potassium cadmium germanide (K$_2$CdGe) [Cmcm], at 3 GPa by HSE06 => volume 30.2 Å³/atom
Ir$_8$Ni intermetallic [I4/mmm] by r2SCAN => density of states within about 0.2 eV of the Fermi level 1.073 states/eV per atom
MnPd$_2$Al$_4$ intermetallic [R$\bar{3}$m], no spin by PBEsol => lattice constant a 4.182 Å, lattice constant c 20.29 Å, density 6.091 g/cm³, mean distance to the nearest neighbour 2.540 Å
tantalum tungsten molybdenum nitride (TaWMoN$_3$) [R3], +1.5% uniaxial strain along [0001] by r2SCAN => mean transverse strain -0.380 %
Cr3AgSe8 [C2/m], no spin by PBEsol => volume 22.1 Å³/atom
AlB2-type WB$_2$ by PET-OMat-S (machine-learned potential) => volume 8.9 Å³/atom; vs lab value: volume = 8.03 Å³/atom (diffraction)
TaSbO$_5$ [Pmc2$_1$] by PET-OMat-S (machine-learned potential) (remark: doubtful) => bulk modulus 181 GPa
ZrFePd$_2$ intermetallic [I4/mmm] by HSEsol => density of states within about 0.2 eV of the Fermi level 0.404 states/eV per atom, spin polarisation near the Fermi level -22.89 %, shear modulus (Hill average) 64.80 GPa, Young's modulus (Hill average) 172.0 GPa, elastic constant C11 204.2 GPa, elastic constant C12 137.7 GPa